Calculated properties

Formula  Space group  Case  Method  Result  measured
MnSiCO  Cm  -1.5% biaxial strain in the (001) plane  DFT (PBE)  orientationally averaged effective hole mass (harmonic average) 1.182 mₑ; maximum site-projected spin moment 4.012 Bohr magnetons; E<sub>strain</sub> 5.788 meV/atom; mean in-plane stress (negative in compression) -5.409 GPa  -
Ti<sub>2</sub>SeTe<sub>3</sub>  P3m1  on the lattice of Mo2SeTe3  DFT (PBE)  mean density of states in a window of roughly ±0.2 eV centred on E<sub>F</sub> 0.697 states/eV per atom  -
IrNi<sub>3</sub>Ge<sub>2</sub>Si<sub>2</sub>  Pm  +2% biaxial strain in the (001) plane  PET-OMat-S (machine-learned potential)  E<sub>strain</sub> 7.144 meV/atom; mean in-plane stress (negative in compression) 4.088 GPa  -
Sn2GeSiO8  Cmm2  -1% biaxial strain in the (001) plane  DFT (PBE)  m<sub>e</sub>* 0.22 mₑ  -
yttrium zirconium chloride (YZrCl<sub>2</sub>)  -  free-standing 2D crystal, +2.4% biaxial strain in its plane  PET-MAD-S 1.6 (machine-learned potential)  E<sub>strain</sub> 9.483 meV/atom; mean in-plane stress (σ<sub>xx</sub> + σ<sub>yy</sub>)/2 (negative in compression) 2.167 N/m  -
Ta<sub>3</sub>Mo intermetallic  P2/m  on the lattice of W3Mo  DFT (PBE)  calculated E<sub>g</sub> 0.00 eV  -
MnFeNi<sub>2</sub> intermetallic  Pmmm  -1% biaxial strain in the (001) plane  LDA (VWN)  mean density of states in a window of roughly ±0.4 eV centred on E<sub>F</sub> 1.076 states/eV per atom; maximum site-projected spin moment 2.560 Bohr magnetons  -
MnCoPtNi intermetallic  Pmm2  -  PET-OMat-S (machine-learned potential)  lowest zone-centre optic mode frequency (negative when imaginary) 109.8 cm⁻¹  -
magnesium cobalt oxide (MgCo<sub>4</sub>O<sub>5</sub>)  I-4  -  rigid-ion Morse (force field)  bulk modulus 119 GPa  -
TaWCo<sub>3</sub>Cu intermetallic  R3m  +1% biaxial strain in the (0001) plane  r2SCAN meta-GGA  mean density of states in a window of roughly ±0.2 eV centred on E<sub>F</sub> 1.239 states/eV per atom  -
Ta<sub>2</sub>SbAsS<sub>10</sub>  Pm  at 10 GPa  DFT (PBEsol)  mean density of states in a window of roughly ±0.4 eV centred on E<sub>F</sub> 0.278 states/eV per atom  -
antifluorite Rb2S  Fm-3m  -  DFT (PBE)  mean atomic volume 40.1 Å^3/atom  volume 37.31 Å³/atom (diffraction)